Calculated properties

crystal, symmetry, system, functional, atomic volume [Å^3/atom], lab value
Co2Pd, "P-6m2, hexagonal", -, EAM (force field), 13, -
Zn3PAs, "Cmme, orthorhombic", -, AM05, 19, -
Sr2InSbO6, "P4/mmm, tetragonal", -, MACE-MPA-0+D3(BJ) (machine-learned potential), 14, -
SrLaGaO4, "I4mm, tetragonal", [110] axis strained uniaxially by +1%, WC, 13, -
MnSiF6, P4/mmm, -, rev-vdW-DF2, 15, -
α-LiFeO2-type LiInO2, -, "(001) biaxial strain, ε = +2.4%", PET-OMAD-S (machine-learned potential), 11, -
TaIrCoNi, Pmmm, -, PBE, 13, -
HgCd3S2Se2, "P3m1, trigonal", "(0001) biaxial strain, ε = +1%", PBEsol, 27, -
NaZnF3, "Pnma, orthorhombic", -, r²SCAN, 12, "volume = 11.72 Å³/atom (293 K, diffraction)"
Ni2CuAg, "F-43m, cubic", -, MACE-MPA-0 (machine-learned potential), 13, -
NaLiBr2, "P4/mmm, tetragonal", -, PET-MAD-S 1.6 (machine-learned potential), 24, -
NdAlGe, I41md, -, PBE, 23, -
HfZrN2, "Pmma, orthorhombic", "(010) biaxial strain, ε = -1.2%", PET-MAD-S 1.6 (machine-learned potential), 12, -
RbKLa2Te4, "C2/m, monoclinic", [001] axis strained uniaxially by +1.5%, PBE, 41, -
BiSb3Se2Te4, "Imm2, orthorhombic", 0.5 GPa, PBEsol, 29, -
ZrSi2O6, "C222, orthorhombic", 2 GPa, CHGNet 0.3.0 (machine-learned potential), 17, -